- orthorhombic Mn3Co2NiSi6 in Cmmm: DFT (PBEsol) average DOS within approximately ±0.4 eV of the Fermi level 0.663 states/eV per atom, electron spin polarization in an energy window around EF 25.98 %, largest single-site spin moment (m_max) 1.230 μB
- SrNi2BiP in I4mm: DFT (r2SCAN) atomic volume 20.3 Å3/atom
- tetragonal BaCdPF in P4/nmm: DFT (PBEsol) (remark: doubtful) static relative permittivity 18.4
- 15R-SiC in R3m: DFT (PBEsol) conduction-band effective mass 0.35 m0; vs expt.: electron mass 1 m_e (15R)
- tetragonal Rb2ClBr in P4/mmm: HSE06+D3(BJ) calculated direct gap Eg,dir 5.403 eV
- orthorhombic NiAg2Al5 in Pmm2, biaxial ε∥ = +2.4%, (001) plane: DFT (r2SCAN) average DOS within approximately ±0.2 eV of the Fermi level 0.286 states/eV per atom
- orthorhombic GaSb in Immm: DFT (PBEsol) average DOS within approximately ±0.2 eV of the Fermi level 0.389 states/eV per atom, avg. Fermi velocity vF 12.18 10⁵ m/s, ΔE relative to the WZ phase 122.2 meV/atom
- CoCrS2Br2, sheet, biaxial strain ε∥ = +1.6%: DFT (PBEsol) mean NN distance 2.333 angstrom, thickness between the outermost atoms 5.413 angstrom, shortest Co–neighbor distance in the first coordination shell 2.235 angstrom, longest Co–X distance (X = first-shell neighbor) 2.383 angstrom
- monoclinic CuInS2 in C2/m: DFT (PBE) atomic volume 18.3 Å3/atom; vs expt.: CuInS2 (I-42d): volume 21.20 Å³/atom (diffraction)
- trigonal CuNiAl3 in P3m1: EAM (force field) single-crystal elastic constant C44 18.28 GPa, νH 0.441, polycrystalline longitudinal sound velocity 4.896 km/s, speed of sound (shear waves, polycrystal) 1.592 km/s, elastic Debye temperature θD 214.7 K
- delta-WC: DFT (PBE) average DOS within approximately ±0.2 eV of the Fermi level 0.146 states/eV per atom
- monoclinic Cd2Hg2Se3Te in Pm: DFT (r2SCAN) (remark: doubtful: the gap is so narrow that the bands may be crossed or inverted) calculated direct gap Eg,dir 0.046 eV
- orthorhombic Si2GeO6 in C222, biaxial ε∥ = -1%, (001) plane: DFT (PBE) conduction-band effective mass 0.54 m0
- WMoN2 in P3m1: PET-OMAD-S (machine-learned potential) bulk modulus 359 GPa
- TaMoCo2Al4 in Pmm2: DFT (PBE) (remark: not the ground state) net spin moment 0.20 μB per atom
- monoclinic SnSi7C8 in Pm, biaxial ε∥ = +1.5%, (001) plane: revPBE calculated energy band gap 1.66 eV
- SnSi3O8 in Immm: DFT (PBE) formation energy per atom -2.22 eV/atom
- Sn2Pb2P2IBr, sheet: DFT-LDA calculated energy band gap 0.72 eV
- orthorhombic Ba3ZrTi2O9 in Cmmm, +1.6% uniaxial strain parallel to [100]: DFT (PBE) atomic volume 13.9 Å3/atom
- zinc-blende SiGe: DFT-LDA atomic volume 20.8 Å3/atom
- TiVP2 in Imm2, +2.4% biaxial strain in the (010) plane: DFT (r2SCAN) atomic volume 14.8 Å3/atom
- AuAlO2 in P3m1: PBE+U+D3(BJ) avg. Fermi velocity vF 1.463 10⁵ m/s
- orthorhombic NbRu in Cmmm: revPBE (remark: doubtful: it includes the strain energy of another functional's geometry) relative energy E_rel (reference: P4/mmm structure) 121.8 meV/atom
- Ag2PbAsI in P3m1: rev-vdW-DF2 formation energy per atom -0.14 eV/atom
- Mg2ZnO3 in P-6m2, +2.4% uniaxial strain along [1-100]: DFT (PBEsol) atomic volume 11.3 Å3/atom
- monoclinic SnWO5 in Pm: DFT (r2SCAN) (remark: doubtful) conduction-band effective mass 0.48 m0
- monoclinic Pb3Zn2SeTe4 in C2/m, -0.8% uniaxial strain parallel to [100]: DFT (PBE) calculated direct gap Eg,dir 0.403 eV
- Al3PAs2 in I-4m2: PET-OMat-S (machine-learned potential) single-crystal elastic constant C44 53.49 GPa
- Heusler MnFe2Al in Fm-3m: DFT (PBE) (remark: not the ground state) avg. Fermi velocity vF 1.226 10⁵ m/s, largest single-site spin moment (m_max) 2.131 μB
- monoclinic Ge2Si3 in Cm: DFT (PBEsol) (remark: doubtful) conduction-band effective mass 0.24 m0
- PdCd in P-6m2: DFT (PBE) atomic volume 17.9 Å3/atom; vs expt.: PdCd (P4/mmm): volume 16.64 Å³/atom (diffraction)
- trigonal Ge3Sn in P3m1: DFT-LDA mass density 5.603 g/cc, mean NN distance 2.498 angstrom, cell length a 4.123 angstrom, lattice parameter c 13.55 angstrom, Sn-site bond length averaged over the 4 nearest neighbours 2.578 angstrom